Computed values

We ran DFT (r2SCAN) on rhombohedral scandium aluminum nitride (Sc4Al3N7) (space group R-3m) (under biaxial strain of +2% in the (0001) plane) and found that its electron band mass is 0.39 m0.
We ran DFT (PBE) on monoclinic C5GeSi6 (space group Cm) and found that its cell length a is 17.00 Å, its lattice constant b is 3.165 Å, its c-axis length is 5.665 Å, its theoretical density is 3.474 g/cm^3, its mean NN distance is 1.935 Å and its conventional unit-cell parameter β is 109.2 deg.
We ran PET-OMat-S (machine-learned potential) on triclinic calcium zirconium carbide (CaZrC4) (space group P-1) (ordering with P-1 symmetry, 50% of pairs unlike) and found that its incompressibility is 102 GPa.
When hexagonal ordered In0.5Ga0.5S (space group P63mc) is calculated with r²SCAN+rVV10, the hole effective mass (harmonic mean over directions) is 0.394 m0, the Voigt–Reuss–Hill shear modulus is 19.64 GPa, the modulus of elasticity (Hill average) is 49.21 GPa, the elastic stiffness constant C11 is 97.68 GPa and the elastic stiffness constant C12 is 29.86 GPa.
We ran DFT (PBEsol) on tetragonal sodium lanthanum ruthenium oxide (NaLaRu2O6) (space group P4/mmm) (at the lattice parameters of NaLaSn2O6) and found that its electronic DOS in a window of about ±0.2 eV centered on the Fermi energy is 0.536 states/eV per atom and its near-EF spin polarization is -0.28 %.
When tetragonal strontium hafnium lead oxide (Sr2HfPbO6) (space group P4/m) is calculated with HSE06@PBE, the calculated minimum direct band gap is 3.047 eV.
Experimentally, MnZn3 (α) has an ordered moment of 2.5 μB (for Mn, neutron diffraction). When hexagonal Mn-Zn compound MnZn3 (space group P63/mmc) is calculated with DFT-LDA, the electronic DOS in a window of about ±0.2 eV centered on the Fermi energy is 0.442 states/eV per atom, the near-EF spin polarization is -18.55 % and the maximum local spin moment is 2.623 Bohr magnetons.
We ran SevenNet-l3i5 (machine-learned potential) on tetragonal silver zinc lead sulfide (Ag2ZnPbS4) (space group I-42m) (under biaxial strain of +1.2% in the (100) plane) and found that its average volume per atom is 24 A^3/atom.
When GaTe0.5Se0.5 (alloy, monoclinic, C2/m) is measured, the band gap is 1.8 eV (nanostructure, photoluminescence). When hexagonal ordered GaTe0.5Se0.5 (space group P63mc) (under biaxial strain of +3% in the (0001) plane) is calculated with PBE0@PBE (remark: doubtful: the step to a band edge, which was taken from another method's bands, may not hold here), the calculated minimum direct band gap is 0.514 eV.
When TaNiSi (space group F-43m) is calculated with DFT (r2SCAN), the calculated band gap Eg is 0.0 eV.
We ran DFT-LDA on a 2D slab of molybdenum sulfide (MoS2) and found that its E_vac − EF is 5.3 eV.
We ran WC on rhombohedral potassium titanium selenide (KTiSe2) (space group R3m) and found that its electronic DOS in a window of about ±0.2 eV centered on the Fermi energy is 0.483 states/eV per atom, its mean carrier speed at the Fermi energy is 2.129 10⁵ m/s, its near-EF spin polarization is 39.10 % and its maximum local spin moment is 0.689 Bohr magnetons.
We ran DFT-LDA on tetragonal ordered Ba0.5Ca0.5Hf0.5Ti0.5O3 (space group I-4) and found that its calculated minimum direct band gap is 2.748 eV.
When monoclinic ordered WS0.75SeTe0.25 (space group Cm) (+1.6% strain along [010], no Poisson relaxation) is calculated with GFN1-xTB (tight binding), the hole effective mass (harmonic mean over directions) is 0.733 m0, the energy relative to the unstrained structure is 2.711 meV/atom and the σ (uniaxial, tension positive) is 2.900 GPa.
We ran DFT (PBE) on monoclinic ordered Sn0.4Si0.6 (space group Cm) (under biaxial strain of +2% in the (001) plane) and found that its electronic DOS in a window of about ±0.2 eV centered on the Fermi energy is 0.043 states/eV per atom, its energy relative to the unstrained structure is 7.404 meV/atom and its mean in-plane stress σ∥ (positive = tensile) is 2.191 GPa.
We ran DFT (PBEsol) on orthorhombic palladium niobium selenide (Pd3Nb2Se8) (space group Pbam) and found that its maximum distance from Se to its first-shell neighbors is 2.606 Å.
We ran LAK on HfWN2 (space group P-6m2) and found that its formation energy is -0.9 eV/atom.
We ran SevenNet-0 (machine-learned potential) on trigonal IMgPZn (space group P3m1) (remark: without LO-TO splitting) and found that its highest optical phonon frequency at Γ is 342 cm-1.
We ran non-SCC DFTB+LJ (tight binding) on hexagonal BN (space group P63/mmc) (under biaxial strain of +2.4% in the (0001) plane) (remark: doubtful) and found that its hole effective mass (harmonic mean over directions) is 1.069 m0.
We ran MACE-MPA-0 (machine-learned potential) on tetragonal gadolinium platinum silicide (GdPt2Si2) (space group I4/mmm) and found that its formation energy is -1.0 eV/atom.
We ran DFT (PBEsol) on trigonal Al3As2P (space group P3m1) (under biaxial strain of +1% in the (0001) plane) and found that its cell length a is 4.006 Å, its c-axis length is 9.666 Å, its theoretical density is 3.235 g/cm^3, its mean NN distance is 2.423 Å, its shortest P nearest-neighbour distance is 2.373 Å and its maximum distance from P to its first-shell neighbors is 2.423 Å.
When monoclinic Al2Ga2N3Sb (space group Pm) ((001) biaxial strain, ε∥ = -2.25%, ε⊥ = 0) is calculated with LAK, the calculated band gap Eg is 0.0 eV.
We ran DFT (PBE) on monoclinic GeMg4O8Zr (space group C2/m) (remark: doubtful) and found that its hole effective mass (harmonic mean over directions) is 2.317 m0.
When tetragonal Ge3HfSi2 (space group I-4m2) is calculated with DFT (PBEsol), the electronic DOS in a window of about ±0.2 eV centered on the Fermi energy is 0.384 states/eV per atom.
We ran rev-vdW-DF2 on trigonal titanium tantalum niobium nitride (TiTa2Nb3N6) (space group P3m1) (under biaxial strain of -0.8% in the (0001) plane) and found that its electronic DOS in a window of about ±0.4 eV centered on the Fermi energy is 0.298 states/eV per atom.
We ran DFT (r2SCAN) on rhombohedral CGe4Si5 (space group R3m) (uniaxially strained by +2% along [0001]) and found that its electronic DOS in a window of about ±0.2 eV centered on the Fermi energy is 0.055 states/eV per atom, its energy relative to the unstrained structure is 4.856 meV/atom and its σ (uniaxial, tension positive) is 4.095 GPa.
We ran DFT (PBE) on a sheet of GaS and found that its electron affinity is 4.0 eV.
We ran PBE+D3(BJ) on chalcopyrite MgSiN2 (space group I-42d) and found that its formation energy is -1.3 eV/atom.
We ran DFT (PBE) on rhombohedral ordered Sn0.25Ge0.75 (space group R3m) and found that its average volume per atom is 27 A^3/atom.
We ran DFT (r2SCAN) on monoclinic gallium aluminum tin oxide (Ga2Al2SnO8) (space group C2/m) and found that its cell length a is 11.96 Å, its lattice constant b is 3.054 Å, its c-axis length is 9.467 Å, its theoretical density is 5.048 g/cm^3, its mean NN distance is 1.839 Å and its conventional unit-cell parameter β is 123.2 deg.
When trigonal Ag-In compound Ag3In (space group P-3m1) (under biaxial strain of +2.4% in the (0001) plane) is calculated with DFT (r2SCAN), the ε⊥ (normal to the (0001) plane) is -1.900 %.
We ran DFT (r2SCAN) on Fe2CoPt2Ni3 (space group Pmm2) and found that its calculated band gap Eg is 0.0 eV.